Computed values

SCAN gives cubic PbHfO3 [Pm-3m] a theoretical smallest direct gap of 2.766 eV. Measurements on PbHfO3 (perovskite, Pbam) find a band gap of 3.4 eV (optical measurement).

PBEsol predicts that Sr2CrReO6 [Fm-3m] (under biaxial strain of -1.2% in the (111) plane) (remark: doubtful) has a density of states within about 0.2 eV of the Fermi level of 0.229 states/eV per atom, a spin polarisation near the Fermi level of -98.03 %, a largest spin moment on one atom of 2.168 μB, an energy relative to the unstrained cell of 3.668 meV/atom and a mean in-plane stress, positive in tension of -3.980 GPa.

PET-MAD-S 1.6 (machine-learned potential) predicts that ScAlN2 [P3m1] has a lowest optical phonon at the zone centre (negative if imaginary) of 208.3 cm⁻¹.

PBEsol predicts that Li3Cd [Fm-3m] (remark: without LO-TO splitting) has a highest zone-center phonon frequency of 355 cm⁻¹.

PBE0@PBE gives Mo4SSe7 [Cm] a theoretical smallest direct gap of 2.267 eV.

MACE-MPA-0 (machine-learned potential) predicts that CsAgO [Cmcm] has a formation energy of -0.9 eV per atom.

PBEsol gives IrMoO5 [Amm2] a density of states within about 0.2 eV of the Fermi level of 0.257 states/eV per atom.

MACE-MPA-0 (machine-learned potential) predicts that In2Ga2P3Sb [Amm2] (-0.8% [100] uniaxial strain) has an energy relative to the unstrained cell of 0.396 meV/atom and a uniaxial stress, positive in tension of -0.615 GPa.

HSE06@PBE predicts that a sheet of PbSnO2 has an ionization potential of 5.3 eV.

PBE0@PBE predicts that YAgSTe [Pmm2] (under biaxial strain of -1% in the (001) plane) has a theoretical band gap of 1.6 eV.

r²SCAN gives RbAgO [P4/nmm] a theoretical smallest direct gap of 0.946 eV.

MACE-MPA-0 (machine-learned potential) gives half-Heusler LaPtBi a volume of 28 Å³ per atom.